tetragonal Cr4YLa3O16 (space group P-4m2)
functional: r2SCAN+U
largest local moment: 0.76 μ_B
saturation magnetisation μ_0M_s: 0.00 T
energy of the lowest non-ferromagnetic order relative to the ferromagnetic state: -9 meV per magnetic atom

orthorhombic WV7O16 (space group Fmmm)
functional: DFT (r2SCAN)
largest local moment: 1.19 μ_B
saturation magnetisation μ_0M_s: 0.44 T
modulus of the electron spin polarization P(EF): 100 %
energy of the lowest non-ferromagnetic order relative to the ferromagnetic state: 25 meV per magnetic atom

hexagonal MnTiB4 (space group P6/mmm)
functional: DFT (r2SCAN)
largest local moment: 2.82 μ_B
saturation magnetisation μ_0M_s: 0.00 T
modulus of the electron spin polarization P(EF): 0.00 %
energy of the lowest non-ferromagnetic order relative to the ferromagnetic state: -13 meV per magnetic atom

tetragonal MnCaSiS4 (space group I-4)
functional: DFT (r2SCAN)
largest local moment: 4.19 μ_B
saturation magnetisation μ_0M_s: 0.00 T
energy of the lowest non-ferromagnetic order relative to the ferromagnetic state: -25.3 meV per magnetic atom

tenorite (copper(II) oxide)
functional: r2SCAN+U
largest local moment: 0.64 μ_B
saturation magnetisation μ_0M_s: 0.00 T
energy of the lowest non-ferromagnetic order relative to the ferromagnetic state: -35 meV per magnetic atom
measured: ordered moment 0.64 μB (for Cu)

Hg2Ta3Se6 (space group P-3m1)
functional: r2SCAN+rVV10
largest local moment: 0.32 μ_B
saturation magnetisation μ_0M_s: 0.00 T
modulus of the electron spin polarization P(EF): 0.00 %
energy of the lowest non-ferromagnetic order relative to the ferromagnetic state: -26 meV per magnetic atom

cubic Fe8MnTa7Sb8 (space group F-43m)
functional: DFT (r2SCAN)
largest local moment: 3.63 μ_B
saturation magnetisation μ_0M_s: 0.00 T
energy of the lowest non-ferromagnetic order relative to the ferromagnetic state: -2.5 meV per magnetic atom

monoclinic Ni14O15 (space group C2/m)
functional: DFT (r2SCAN)
largest local moment: 1.59 μ_B
saturation magnetisation μ_0M_s: 0.00 T
modulus of the electron spin polarization P(EF): 0.00 %
energy of the lowest non-ferromagnetic order relative to the ferromagnetic state: -105 meV per magnetic atom

tetragonal Fe2Si3 (space group P-4c2)
functional: DFT (r2SCAN)
largest local moment: 0.56 μ_B
saturation magnetisation μ_0M_s: 0.00 T

Fe5Ti2WO12 (space group P1)
functional: r2SCAN+U
remark: the magnetic order is undecided
largest local moment: 3.43 μ_B
saturation magnetisation μ_0M_s: 0.00 T
energy of the lowest non-ferromagnetic order relative to the ferromagnetic state: -16 meV per magnetic atom

tetragonal CoEr2B6 (space group P4/mbm)
functional: DFT (r2SCAN)
remark: 4f moments left out
largest local moment: 0.56 μ_B
saturation magnetisation μ_0M_s: 0.08 T
modulus of the electron spin polarization P(EF): 20 %
energy of the lowest non-ferromagnetic order relative to the ferromagnetic state: 7 meV per magnetic atom

tetragonal copper iron selenide (space group P-42m)
functional: DFT (r2SCAN)
largest local moment: 3.29 μ_B
saturation magnetisation μ_0M_s: 0.00 T
energy of the lowest non-ferromagnetic order relative to the ferromagnetic state: -373 meV per magnetic atom

D019 Co3Pt (space group P63/mmc)
functional: DFT (r2SCAN)
largest local moment: 2.05 μ_B
saturation magnetisation μ_0M_s: 1.47 T
modulus of the electron spin polarization P(EF): 43 %
energy of the lowest non-ferromagnetic order relative to the ferromagnetic state: 98 meV per magnetic atom
measured: saturation magnetisation 1.382 T (hexagonal)

tetragonal WOF2 (space group I4/m)
functional: r2SCAN+U
largest local moment: 1.30 μ_B
saturation magnetisation μ_0M_s: 0.00 T
energy of the lowest non-ferromagnetic order relative to the ferromagnetic state: -12 meV per magnetic atom

low-temperature tetragonal (LTT) NiNd2O4
functional: r2SCAN+U
remark: 4f moments left out
largest local moment: 1.61 μ_B
saturation magnetisation μ_0M_s: 0.00 T
energy of the lowest non-ferromagnetic order relative to the ferromagnetic state: -119 meV per magnetic atom
measured: ordered moment 3.2 μB (low-temperature tetragonal (LTT) Ruddlesden-Popper, powder, for Nd, 1.5 K, earlier experiment)

cubic Ni2CuO4 (space group Fd-3m)
functional: DFT (r2SCAN)
largest local moment: 0.82 μ_B
saturation magnetisation μ_0M_s: 0.17 T
modulus of the electron spin polarization P(EF): 100 %

orthorhombic ZnCo (space group C222_1)
functional: DFT (r2SCAN)
largest local moment: 1.88 μ_B
saturation magnetisation μ_0M_s: 0.80 T
modulus of the electron spin polarization P(EF): 23 %
energy of the lowest non-ferromagnetic order relative to the ferromagnetic state: 75 meV per magnetic atom

SrLa7Ni4Se8S8 (space group Cm)
functional: DFT (r2SCAN)
largest local moment: 1.02 μ_B
saturation magnetisation μ_0M_s: 0.00 T
modulus of the electron spin polarization P(EF): 7 %
energy of the lowest non-ferromagnetic order relative to the ferromagnetic state: -64 meV per magnetic atom

IrPd4ZnGe (space group P4/mmm)
functional: DFT (r2SCAN)
remark: the magnetic order is undecided
largest local moment: 0.69 μ_B
saturation magnetisation μ_0M_s: 0.15 T
modulus of the electron spin polarization P(EF): 26 %
energy of the lowest non-ferromagnetic order relative to the ferromagnetic state: 4 meV per magnetic atom

monoclinic Ni11O18 (space group C2/m)
functional: r2SCAN+U
largest local moment: 1.65 μ_B
saturation magnetisation μ_0M_s: 0.00 T
energy of the lowest non-ferromagnetic order relative to the ferromagnetic state: -83 meV per magnetic atom

rhombohedral AlTb3 (space group R-3m)
functional: DFT (r2SCAN)
remark: 4f moments left out; the magnetic order is undecided
largest local moment: 0.15 μ_B
saturation magnetisation μ_0M_s: 0.08 T
modulus of the electron spin polarization P(EF): 1 %
energy of the lowest non-ferromagnetic order relative to the ferromagnetic state: 1 meV per magnetic atom

triclinic iron(II) molybdate (space group P-1)
functional: r2SCAN+U
largest local moment: 3.39 μ_B
saturation magnetisation μ_0M_s: 0.00 T
energy of the lowest non-ferromagnetic order relative to the ferromagnetic state: -8 meV per magnetic atom

monoclinic Ni2F5 (space group C2/c)
functional: r2SCAN+U
largest local moment: 1.71 μ_B
saturation magnetisation μ_0M_s: 0.00 T
energy of the lowest non-ferromagnetic order relative to the ferromagnetic state: -6 meV per magnetic atom

orthorhombic UInBa2S6 (space group Pmn2_1)
functional: DFT (r2SCAN)
largest local moment: 1.19 μ_B
saturation magnetisation μ_0M_s: 0.00 T
energy of the lowest non-ferromagnetic order relative to the ferromagnetic state: -4 meV per magnetic atom